- rhombohedral InAlO₃ (indium aluminum oxide) [R32]: DFT (PBE) calculated Eg (direct) 2.609 eV
- Tl2BrCl [P4/mmm]: GW (G0W0@LDA) calculated Eg (direct) 2.845 eV
- tetragonal Sr₃HfZr₂O₉ (strontium hafnium zirconium oxide) [P4/mmm], +2% uniaxial strain along [001]: revTPSS calculated Eg (direct) 3.772 eV
- zinc-blende Si₀.₅Ge₀.₅: GW (G0W0@PBE) calculated Eg (direct) 2.337 eV
- SrAl2HfO6 [R32]: HSE06@PBE calculated Eg (direct) 5.648 eV
- gaspéite (NiCO₃): DFT (PBEsol) calculated Eg (direct) 1.504 eV
- monoclinic TaNbO₅ (tantalum niobium oxide) [Pm], at 8 GPa: DFT (PBE) calculated Eg (direct) 2.799 eV
- monoclinic ordered Sc₀.₈In₀.₂N [C2/m], -0.5% uniaxial strain along [010]: DFT (PBEsol) calculated Eg (direct) 1.316 eV
- CdZn3Se4 [P-43m], +1.6% biaxial strain in the (001) plane: RPBE calculated Eg (direct) 1.128 eV; vs experimental value: CdZn3Se4 (alloy, F-43m): band gap 2.46 eV (film, 15 K, photoluminescence)
- trigonal S2 Se1 Te3 Zn6 [P31m]: hybrid DFT (HSE06) calculated Eg (direct) 1.283 eV
- rock-salt LiBr, at 3 GPa: rSCAN calculated Eg (direct) 6.258 eV; vs experimental value: LiBr (Fm-3m) at ambient pressure: optical gap 7.2 eV (lowest absorption peak)
- rhombohedral LaGaO3 [R-3c], +2.4% biaxial strain in the (0001) plane: GW (G0W0@PBE) calculated Eg (direct) 4.344 eV; vs experimental value: unstrained LaGaO3 (orthorhombic perovskite, Pnma): band gap 4.4 eV
- tetragonal ordered Mg₀.₅Zn₀.₅O [I4̄2d]: HSE06@PBE calculated Eg (direct) 3.655 eV; vs experimental value: Mg0.5Zn0.5O (alloy, P63mc): band gap 4.5 eV (film)
- Cd2Zn2SeTe3 [R3m]: DFT (PBEsol) calculated Eg (direct) 0.327 eV
- tetragonal CsReSe₄ (cesium rhenium selenide) [I4₁/amd]: DFT (r2SCAN) calculated Eg (direct) 0.809 eV
- Ca2ZnN2 [I4/mmm], +2.4% uniaxial strain along [110]: DFT (r2SCAN) calculated Eg (direct) 1.376 eV; vs experimental value: unstrained Ca2ZnN2 (crystalline Ca2ZnN2, I4/mmm): smallest direct gap 1.9 eV (powder)
- hexagonal C1 Ge1 [P6₃/mmc]: PBE0 calculated Eg (direct) 1.873 eV
- SnPtS4 [P2/m], -2% biaxial strain in the (001) plane: HSE06@PBE calculated Eg (direct) 1.554 eV
- orthorhombic CaCl₂ [Pnnm], +2.4% biaxial strain in the (010) plane: DFT-LDA calculated Eg (direct) 4.974 eV; vs experimental value: unstrained CaCl2 (Pnnm): band gap 10.5 eV (single crystal, XPS and quantum yield)
- rhombohedral ordered InGa₀.₅Al₀.₅S₃ [R3]: RPBE calculated Eg (direct) 0.627 eV
- WMoTe4 [P-6m2]: rVV10 calculated Eg (direct) 0.832 eV
- perovskite KZnF₃ [Pm3̄m], -2% uniaxial strain along [001]: GW (G0W0@PBE) calculated Eg (direct) 8.976 eV
- alpha-quartz SiO₂: HSE06@PBE calculated Eg (direct) 8.147 eV; vs experimental value: SiO2 (P42/mnm): optical gap 8.75 eV (single crystal, 290 K, optical absorption threshold)
- tetragonal ordered BaTi₀.₅Zr₀.₅O₃ [P4/mmm]: SCAN calculated Eg (direct) 2.796 eV